First-principles data

magnesium palladium tin silicide Mg2Pd4SnSi in P4/mmm, No. 123 | r2SCAN meta-GGA | volume 15.6 Å³ per atom
CuPH2 in P4_222, No. 93 | r2SCAN+rVV10 | volume 12.8 Å³ per atom
Pt2IrO6 in C2/m | r2SCAN meta-GGA | volume 11.2 Å³ per atom
NaCa2Mg5Pd2 in P4/mbm | r2SCAN meta-GGA | volume 23.9 Å³ per atom
HgAgSBr in Pmma, No. 51 | r2SCAN+D4 | volume 26.5 Å³ per atom; vs experiment: volume 26.49 Å³/atom (diffraction)
lithium magnesium oxide Li6MgO4 in R-3m, No. 166 | r2SCAN meta-GGA | volume 8.1 Å³ per atom
Ti4GeSiN2 in P-6m2, No. 187 | r2SCAN meta-GGA | volume 12.6 Å³ per atom
cesium cadmium arsenide Cs2Cd3As3 in P4/nmm, No. 129 | r2SCAN meta-GGA | volume 30.6 Å³ per atom
ThNF in P4/nmm, No. 129 | HSE06 hybrid DFT | volume 16.0 Å³ per atom
SrPt3As in P4mm | DFT (PBE) | volume 19.8 Å³ per atom
lithium antimonide LiSb in P4/mmm, No. 123 | r2SCAN+rVV10 | volume 21.3 Å³ per atom
In3TaF6 in P-31m | r2SCAN+rVV10 | volume 19.3 Å³ per atom